Within r2SCAN meta-GGA, Sn4C3Ge (No. 38) is found to have an atomic volume of 19.0 Å^3/atom. A nanosheet of SnS was studied in HSE06 hybrid DFT, where its calculated E_gap equals 1.90 eV. In2SeS (P-3m1) was studied in PBE+D3, where its bulk modulus B0 equals 31 GPa. Within MS2, Pb7S6Se (No. 160) is found to have a calculated minimum direct energy gap of 1.417 eV. Within SevenNet-l3i5+D3(BJ) (machine-learned potential), parascandolaite (MgKF3) is found to have an atomic volume of 12.9 Å^3/atom. As measured, it has a volume of 12.67 Å³/atom (diffraction). Zn2BeS2Se (No. 156) was studied in PBE0@PBE, where its calculated E_gap equals 3.62 eV. LiRu6P4 (P-6m2) was studied in SevenNet-0 (machine-learned potential) (remark: doubtful: it relaxed to a cell whose proportions differ from the given one's by over 8%), where its enthalpy of formation equals -0.59 eV/atom. Within MACE-MPA-0+D3(BJ) (machine-learned potential), β-Ge3N4 ((0001)-plane biaxial strain: +1%) is found to have an elastic strain energy of 2.636 meV atom⁻¹ and an average of the two in-plane principal stresses (tension taken as positive) of 3.358 GPa.